Volume: theory against experiment

Cs2PdC2 (P-3m1). Calculations give 29.01 Å³/atom with r2SCAN+D3(BJ)-ATM, 26.84 Å³/atom with LDA, 29.86 Å³/atom with HSE06, 28.28 Å³/atom with PBEsol and 29.22 Å³/atom with PET-OMat-S+D3(BJ) (machine-learned potential). Measurements give 29.02 Å³/atom (diffraction).

BaSr2Mn2Si4O14 (C2). Calculations give 12.67 Å³/atom with PBEsol, 12.78 Å³/atom with r²SCAN, 12.8 Å³/atom with r2SCAN+U and 13.32 Å³/atom with MACE-MPA-0 (machine-learned potential). Measurements give 12.65 Å³/atom (diffraction).

CsNa2Fe3(P2O7)2Cl (C2/c). Calculations give 13.23 Å³/atom with r2SCAN+U. Measurements give 13.21 Å³/atom (273 K, diffraction).

LiMnBO3 (P-6). Calculations give 10.02 Å³/atom with r²SCAN, 10.06 Å³/atom with r2SCAN+U, 10.45 Å³/atom with PBE+U, 10.24 Å³/atom with PBE and 9.85 Å³/atom with PBEsol. Experiment gives 10.11 Å³/atom (diffraction).

CsZnBP2O8 (P-1). Calculations give 13.64 Å³/atom with LDA, 14.41 Å³/atom with r²SCAN and 15.33 Å³/atom with MACE-MPA-0 (machine-learned potential). Measurements give 14.38 Å³/atom (diffraction).

RbPrS2 (R-3m). Calculations give 30.41 Å³/atom with SevenNet-0 (machine-learned potential), 29.72 Å³/atom with r²SCAN, 30.33 Å³/atom with PET-OMat-S (machine-learned potential), 29.56 Å³/atom with r2SCAN+rVV10 and 28.15 Å³/atom with PBEsol. In the lab it is 29.44 Å³/atom (293 K, diffraction).

C6H6KNaO7 (P-1). Calculations give 10.18 Å³/atom with r2SCAN+rVV10. In the lab it is 10.74 Å³/atom (diffraction).

karrooite (MgTi2O5) (Cmcm). Calculations give 11.27 Å³/atom with HSE06, 11.31 Å³/atom with PBEsol, 11.7 Å³/atom with SevenNet-0 (machine-learned potential), 11.27 Å³/atom with PBE0 and 11.01 Å³/atom with LDA. Experiment gives 11.37 Å³/atom (diffraction).

TiHg (P4/mmm). Calculations give 18.26 Å³/atom with OFR2, 18.49 Å³/atom with HSE06, 17.89 Å³/atom with PBEsol, 18.91 Å³/atom with PBE and 18.6 Å³/atom with r²SCAN. Experiment gives 18.29 Å³/atom (diffraction).

TlAuF6 (P41212). Calculations give 14 Å³/atom with r2SCAN+rVV10. Measurements give 14.27 Å³/atom (diffraction).

CH6N6O (P21/c). Calculations give 7.97 Å³/atom with r2SCAN+rVV10. Measurements give 8.50 Å³/atom (298 K, diffraction).

K3Nb8O21 (P63/mcm). Calculations give 13.72 Å³/atom with r²SCAN. In the lab it is 13.67 Å³/atom (diffraction) and 13.68 Å³/atom (diffraction).

Sr2CoO3Cl (P4/nmm). Calculations give 16.09 Å³/atom with PBE and 15.65 Å³/atom with r²SCAN. Measurements give 15.57 Å³/atom (diffraction) and 15.22 Å³/atom (diffraction).

CdP2O6 (Pbca). Calculations give 12.91 Å³/atom with r²SCAN and 12.66 Å³/atom with r2SCAN+rVV10. Experiment gives 12.86 Å³/atom (diffraction).

beta-NaCaAlF6. Calculations give 12.88 Å³/atom with r²SCAN, 12.7 Å³/atom with r2SCAN0 and 13.11 Å³/atom with PBE0. In the lab it is 12.95 Å³/atom (diffraction).

orthorhombic EuF3. Calculations give 12.83 Å³/atom with PBE0, 12.84 Å³/atom with HSE06, 12.55 Å³/atom with PBEsol, 12.02 Å³/atom with LDA and 13.21 Å³/atom with PBE. In the lab it is 12.74 Å³/atom (diffraction).